Calculated properties

Formula & Space group & System & Method & Remark & Result & expt. \\
\hline
AgPdP & F-43m & - & MACE-MPA-0 (machine-learned potential) & without LO-TO splitting & highest-frequency Γ mode without LO–TO splitting 180 1/cm & - \\
HfTeH2 & R-3m & - & rVV10 & doubtful: the gap is so narrow that the bands may be crossed or inverted & theoretical minimum direct band gap 0.500 eV & - \\
C6Br4O6Ru2 & C2/m & at 1 GPa & HSE06+D3(BJ) & - & theoretical minimum direct band gap 3.536 eV & - \\
tetragonal Hf2TaCN2 & I4mm & - & HSE & - & theoretical energy gap 0.0 eV & - \\
rhombohedral Zn2TiGeO6 & R3 & - & WC & - & atomic volume 10 Å³ per atom & - \\
rhombohedral Mg4ZnO5 & R-3m & - & DD-PBE0 & - & theoretical energy gap 6.4 eV & - \\
tetragonal Ba4SSe3 & P4/mmm & - & r²SCAN & - & incompressibility 40 GPa & - \\
cubic Ba3Sr & Fm-3m & - & rMS-RPBEl & - & atomic volume 66 Å³ per atom & - \\
orthorhombic NbWGe2Si2 & Cmmm & - & GGA-PBEsol & - & formation enthalpy -0.3 eV per atom & - \\
tetragonal AuIn3As2Te2 & P-4m2 & sheared by +4.5% between the [110] and [001] axes & r²SCAN & - & average nearest-neighbor distance ⟨d_NN⟩ 2.676 Å; shortest As–neighbor distance in the first coordination shell 2.653 Å; largest As–ligand distance in the first coordination shell 2.680 Å & - \\
TiW2TaSi4 & Pmm2 & - & GGA-PBEsol & - & softest optical mode frequency at q = 0 (negative if unstable) 41.34 1/cm & - \\
hexagonal CsPbCO3F & P-6m2 & - & PET-OMat-S (machine-learned potential) & - & atomic volume 19 Å³ per atom & volume = 18.35 Å³/atom (293 K, diffraction) \\
YRhIn2 & Cmcm & - & GGA-PBEsol & - & softest optical mode frequency at q = 0 (negative if unstable) 81.08 1/cm & - \\
trigonal scandium oxysulfide & P-3m1 & - & PET-OMat-S+D3(BJ) (machine-learned potential) & - & atomic volume 13 Å³ per atom & Sc2O2S (P63/mmc): volume = 13.43 Å³/atom (diffraction) \\
trigonal SrZn2Ge2 & P-3m1 & - & HSE & - & N(E) within ~0.2 eV of E_F 0.352 states/eV per atom & - \\
hexagonal Sc4InAl & P-6m2 & sheared by +3% between the [0001] and [1-100] axes & PET-MAD-S 1.6 (machine-learned potential) & without LO-TO splitting & highest-frequency Γ mode without LO–TO splitting 283 1/cm & - \\